Simulation summary

Ga2Al3AsSb4 [Cm], +2% uniaxial strain along [010], other dimensions held by sX-LDA -> calculated lowest direct band-gap energy E_dir 0.721 eV
GaSSeTl [P63mc, #186], +2.4% strain applied along the [11-20] axis by HSE06+D3 -> calculated lowest direct band-gap energy E_dir 0.839 eV, strain energy 3.081 meV/atom, uniaxial tensile stress (negative in compression) 1.605 GPa
TiBr2I2 [Cmmm], +1.8% shear strain between [001] and [100] by HSE06+D3 -> calculated lowest direct band-gap energy E_dir 1.284 eV, harmonic mean of the directional hole effective masses 1.507 m0, strain energy 0.101 meV/atom, shearing stress (τ) 0.054 GPa
GeHgSe4Sr [Ama2, #40] by GGA-PBEsol -> calculated lowest direct band-gap energy E_dir 1.118 eV [lab value: band gap 2.42 eV (powder)]